With r2SCAN+rVV10, we obtain for Ru3Ba4O10 (space group Cmce, No. 64) a Ru spin moment of 1.06 μB. Experiment gives it an ordered moment of 1 μB (for Ru, roughly, the largest, on the Ru at the trimers' ends).
Calculations on ZnY2BaO5 (space group Pnma, No. 62) with r2SCAN0 yield a static k value of 17.8. Experiment gives it a static permittivity of 15.4 (ceramic, at 10 GHz).
With PBE0, we obtain for rock-salt CsF (space group Fm-3m) a lattice constant a of 6.066 Å. As measured, it has a = 6.01 Å (cF8).
Calculations on spinel Cr2ZnS4 with revTPSS yield a Cr spin moment of 2.62 μB.
Calculations on α-CsCl (space group Pm-3m) with rev-vdW-DF2 yield a TO phonon wavenumber at the Brillouin zone centre of 100 1/cm. Experiment gives it a zone-centre TO phonon of 100 cm⁻¹ (CsCl type, infrared absorption).
Calculations on Cr2K3P3S12 (space group P21/c, No. 14) with vdW-DF2 yield a ΔE_f of -0.78 eV/atom.
Calculations on rock salt MgS (space group Fm-3m, No. 225) with MS2 yield a stiffness matrix element C33 of 156 GPa, a stiffness matrix element C44 of 60.3 GPa and a stiffness matrix element C66 of 60.3 GPa.
Calculations on skutterudite CoSb3 with rVV10 (remark: without LO-TO splitting) yield a highest-frequency Γ mode without LO–TO splitting of 247 1/cm. Experiment gives it a highest zone-centre phonon of 275 cm⁻¹ (skutterudite, highest infrared-active F_u mode, far-infrared spectroscopy).
With HSE06+D3, we obtain for EuPd2Si2 (space group I4/mmm) a Eu spin moment of 6.86 μB.
With rVV10, we obtain for L12 Rh3Ta a ΔE_f of -0.59 eV/atom.
Calculations on rock salt KI with HSEsol yield an effective isotropic shear modulus μ of 6.33 GPa, an isotropic Young's modulus of 16.2 GPa, an isotropic Poisson's ratio of 0.279, a stiffness matrix element C11 of 29.6 GPa, a stiffness matrix element C12 of 3.5 GPa and a stiffness matrix element C13 of 3.5 GPa. In experiments on it, the shear modulus is 6.21 GPa, the Young's modulus is 15 GPa (polycrystal, 298 K), the Poisson's ratio is 0.3, the C11 is 26.7 GPa (adiabatic) and the C12 is 4.5 GPa (NaCl type, single crystal, 298 K).
Calculations on TiOCl (space group Pmmn, No. 59) with DFT (r2SCAN) yield a cohesive energy E_coh of 5.55 eV/atom.
Calculations on CoBr2 (space group P-3m1) with PBE+U yield a lattice constant a of 3.804 Å and a unit cell dimension c of 7.127 Å. In the lab, CoBr2 (P-3m1) shows a = 3.728 Å (CdI2 type).
With DFT (PBE), we obtain for Pb3Y5 (space group P63/mcm, No. 193) a V/N of 29.6 Å^3/atom.
With optB88-vdW, we obtain for NaAsS2 (space group P21/c, No. 14) a V/N of 23.2 Å^3/atom. When it is measured, the volume is 23.00 Å³/atom (diffraction).
Calculations on B4C (space group Cm, No. 8) with r2SCAN+D3 (remark: of the electrons alone, at long wavelengths) yield an optical refractive index of 2.60 and a linear birefringence of 0.0382. Experiment gives B4C (trigonal, R-3m) a refractive index of 3.231 (at 589 nm).